1. SnGeSe2, sheet, +3.2% uniaxial strain in its plane, at right angles to a shortest lattice vector: CHGNet 0.3.0 (machine-learned potential) (remark: without LO-TO splitting) highest optical phonon frequency at Γ 169 cm^-1
2. ordered Hf0.25Ti0.25Zr0.5Te2, 2D form: PET-OMat-S (machine-learned potential) formation energy from the elements -0.8 eV/atom
3. rock salt tin antimonide: LDA volume per atom 28 A^3/atom [measured: volume = 28.79 Å³/atom (diffraction)]
4. LiAlO2 in I41/amd: PBE ρ_calc 3.394 g/cc, average nearest-neighbor distance 1.916 Å, cell length a 3.910 Å, cell length c 8.440 Å, ⟨dNN⟩ (Al site, 6-fold coordination) 1.944 Å [measured: density = 3.51 g/cm³ (δ), a = 3.887, c = 8.3 Å (powder, diffraction)]
5. Ge4Na2Ni3Pd3 in #191, -1% uniaxial deformation along [0001]: PBE cell length a 5.588 Å, cell length c 7.444 Å, ρ_calc 6.861 g/cc, average nearest-neighbor distance 2.563 Å, shortest Ge–X distance (X in the first shell) 2.380 Å, longest Ge bond length in the first coordination shell 2.548 Å
6. Co2Ni3Si10 in #71, +1% isotropic strain within the (001) plane: PET-OMat-S (machine-learned potential) volume per atom 13 A^3/atom
7. tetragonal germanium(IV) oxide, +2% isotropic strain within the (001) plane: PBE relative change in the (001) interplanar spacing -1.113 %
8. tetragonal hafnium(IV) oxide, at 5 gigapascals: GW (G0W0 from PBE) theoretical minimum direct band gap 6.395 eV [measured: HfO2 (phase not stated) at ambient pressure: smallest direct gap = 5.9 eV]